Simulation summary

KPN2 [Fd-3m] / PBEsol+D3(BJ) (remark: doubtful: it includes the strain energy of another functional's geometry) / formation energy from the elements: -0.7 eV atom⁻¹
La6InAgZn4 [I4/mmm], +1.2% uniaxial strain along [001] / HSE / V/N: 28 Å3/atom
MnFe2Pd [I4/mmm] / PBEsol+DMFT (remark: not the ground state) / largest screened d-shell local moment in the paramagnetic phase: 3.446 μB / largest unscreened (instantaneous) d-shell local moment: 3.626 μB
T′-lanthanum copper oxide [I4/mmm] / PET-OMat-S (machine-learned potential) / V/N: 15 Å3/atom [observed: La2CuO4 (Cmce): volume 13.58 Å³/atom (diffraction)]
Mg2NiAu [Fm-3m] / PET-OMAD-S (machine-learned potential) / Hill shear modulus: 23.95 GPa / Young's modulus (Voigt–Reuss–Hill average): 66.13 GPa / elastic stiffness coefficient c11: 96.49 GPa / elastic stiffness coefficient c12: 90.15 GPa / elastic stiffness coefficient c44: 65.41 GPa / Voigt-Reuss-Hill Poisson ratio ν_VRH: 0.381
Ru2CuAl [Pmmm] / LDA / mean density of states in a window of roughly ±0.2 eV centred on E_F: 1.304 states/eV per atom / average electron speed at the Fermi level: 3.364 10⁵ m/s
HfPtNiGa [P-6m2] / r²SCAN / mean density of states in a window of roughly ±0.2 eV centred on E_F: 0.467 states/eV per atom
RuRhPtAl3 [Amm2], (001) biaxial strain, ε = +1.5% / vdW-DF-cx / theoretical E_g: 0.0 eV
Ag2Cu [I4/mmm] / HSE12s / theoretical E_g: 0.0 eV
YScGa2N4 [P4mm], fixed YScIn2N4 cell / TM (remark: doubtful: the cell isn't fully relaxed) / theoretical minimum direct energy gap: 0.296 eV
Cs2Na2HfSe3S [P1] / rev-vdW-DF2 / reciprocal of the direction-averaged inverse hole effective mass: 2.059 mₑ
Ti2Mo2N3 [I4/mmm] / OFR2 / V/N: 11 Å3/atom
tolovkite (IrSbS) / PET-OMAD-S (machine-learned potential) / V/N: 18 Å3/atom [observed: IrSbS (Pca21): volume 18.23 Å³/atom (diffraction)]
ordered Zr2.5Ti0.5ZnIn2 [I4/mmm] / GGA-PBEsol / mean density of states in a window of roughly ±0.4 eV centred on E_F: 0.763 states/eV per atom / Hill shear modulus: 52.77 GPa / Young's modulus (Voigt–Reuss–Hill average): 135.9 GPa / Γ-point frequency of the computational cell's topmost phonon branch: 233.7 1/cm / alloy formation enthalpy from the P4/mmm parent compounds Zr3ZnIn2 and Ti3ZnIn2: 6.578 meV atom⁻¹ / Voigt-Reuss-Hill Poisson ratio ν_VRH: 0.288
B4P3Sb [P3m1], +1% uniaxial deformation along [1-100], cell otherwise fixed / HSE / theoretical E_g: 0.6 eV
AlRh [Cmmm] / BEEF-vdW / theoretical E_g: 0.0 eV
Cu3Ga2 [C2/m] / WC (remark: doubtful: it includes the strain energy of another functional's geometry) / formation energy from the elements: -0.1 eV atom⁻¹
KNaHfF6 [P312] / HSE / formation energy from the elements: -3.6 eV atom⁻¹
PdAu2Sn4 [R-3m] / BEEF-vdW / V/N: 25 Å3/atom
magnesium metagermanate (MgGeO3) [P21/m], (001) biaxial strain, ε = +3.6% / HISS / theoretical E_g: 5.9 eV [observed: unstrained MgGeO3 (Pbca): optical gap 5.68 eV (polycrystal, 295 K, diffuse reflectance)]
ZrIrCuAl [F-43m] / HSE / lowest optical phonon frequency at Γ (imaginary shown as negative): 86.06 1/cm
GaO [F-43m] / r²SCAN / mean density of states in a window of roughly ±0.2 eV centred on E_F: 0.347 states/eV per atom / average electron speed at the Fermi level: 6.394 10⁵ m/s / relative energy vs. the Immm polymorph: 648.1 meV atom⁻¹
Li5BiF8 [C2/m] / r²SCAN (remark: doubtful) / reciprocal of the direction-averaged inverse hole effective mass: 2.742 mₑ
Zr4MoPd [P4/mmm] / MACE-MPA-0 (machine-learned potential) (remark: without LO-TO splitting) / highest-frequency Γ mode without LO–TO splitting: 179 1/cm
BaV2PdO8 [P-3], +2% biaxial strain in (11-20), no Poisson relaxation / r²SCAN / ε(0): 13
NbGeP [P4/nmm] / vdW-DF-cx / mean density of states in a window of roughly ±0.2 eV centred on E_F: 0.286 states/eV per atom
KLaIn2Br6 [R3] / r²SCAN / reciprocal of the direction-averaged inverse hole effective mass: 1.762 mₑ
dipotassium tetrachloroplatinate (K2PtCl4) [P4/mmm] / r²SCAN / lattice parameter along the a axis: 7.020 angstrom / c: 4.127 angstrom / density ρ: 3.389 g/cm³ / ⟨d_NN⟩: 2.577 angstrom [observed: a = 7.004 Å (tetragonal), density 3.38 g/cm³ (tetragonal, 298 K)]
ordered K0.5Na0.5MgAs [P4mm] / r²SCAN / effective mass of electrons: 0.17 mₑ
moncheite (platinum ditelluride) / GGA-PBEsol / mean density of states in a window of roughly ±0.4 eV centred on E_F: 0.407 states/eV per atom / Hill shear modulus: 38.85 GPa / Young's modulus (Voigt–Reuss–Hill average): 97.20 GPa / elastic stiffness coefficient c11: 160.9 GPa / elastic stiffness coefficient c12: 54.47 GPa / elastic stiffness coefficient c13: 39.00 GPa
K2CdSnO4 [I-4] / LDA / formation energy from the elements: -1.7 eV atom⁻¹
MgLaAg2 [R-3m] / LDA / formation energy from the elements: -0.3 eV atom⁻¹